Benchmark for TmCo2Ge2 (I4/mmm)

Lattice constant a: measured: 3.94 Å (powder X-ray diffraction) | calculated: DFT-PBEsol 3.883 Å
Lattice constant c: measured: 10.01 Å (powder X-ray diffraction) | calculated: DFT-PBEsol 10.08 Å